With r2SCAN meta-GGA, we obtain for PdTl₂ (I4/mcm) a volume per atom of 22.5 Å³ per atom. Measurements on PdTl2 (I4/mcm) find a volume of 21.58 Å³/atom (diffraction).
With HSE06 hybrid DFT, we obtain for AgLa2CuSe4 (P21) a calculated minimum vertical gap between the valence and conduction bands of 1.67 eV.
Calculations on K₂CoO₃ (Cmcm) with HSE06 hybrid DFT yield a formation energy of -1.32 eV atom⁻¹.
With r2SCAN+D4, we obtain for (P₄H₄)(NH₃)₄ (I4̄) a crystallographic density D_x of 1.20 g/cm³ and an energy relative to competing phases of 50 meV per atom.
With G₀W₀@r2SCAN (with r2SCAN's spin-orbit coupling added), we obtain for NaHfON (R3̄m) a calculated lowest direct G₀W₀ quasiparticle gap including SOC of 5.46 eV and a calculated difference between the direct and fundamental band gaps (G0W0+SOC) of 0.35 eV.
Calculations on Ca3InTeI5 (R3m) with optB86b-vdW (remark: the crystal is unstable) yield a ΔE_rxn for decomposition yielding solid iodine of 0.83 eV per I atom.
With HSE06 hybrid DFT, we obtain for As₂S₃ (Cm) a calculated minimum vertical gap between the valence and conduction bands of 1.35 eV. Experiment gives As2S3 (phase not stated) a smallest direct gap of 2.8 eV (single crystal, absorption).
Calculations on CaMn₂B₆ (Immm) with DFT (PBE) yield an incompressibility of 191 GPa.
With r2SCAN+rVV10, we obtain for LaCrTeO₆ (P3̄1c) a volume per atom of 13.3 Å³ per atom.
Calculations on orthorhombic I with r2SCAN+rVV10 yield a crystallographic density D_x of 5.18 g/cm³, an energy relative to competing phases of 0 meV per atom and an E_coh per atom of 1.45 eV atom⁻¹. In experiments on it, the density is 4.93 g/cm³ (orthorhombic, 293 K) and the cohesive energy is 1.11 eV per atom (0 K).
With DFT (PBE), we obtain for Sr₂MnReO₆ (I4/mmm) a formation energy of -2.19 eV atom⁻¹.
Calculations on NaCd₄P₃ (R3̄m) with r2SCAN meta-GGA yield an electronic contribution to the dielectric constant from r2SCAN of 11.61.
Calculations on Ba₂ZnBr₄F₂ (Pm) with r2SCAN meta-GGA yield a net spin moment of 0.00 μ_B/atom.
With r2SCAN meta-GGA, we obtain for Sc₂FeSi₂ (C2/m) a shear modulus of 79 GPa and an E of 191 GPa.
Calculations on GaRh₃Se₅ (Pmn2₁) with r2SCAN+rVV10 yield a volume per atom of 18.5 Å³ per atom.
With DFT (PBE), we obtain for PrPt₂O₄ (I4₁/a) a volume per atom of 13.3 Å³ per atom.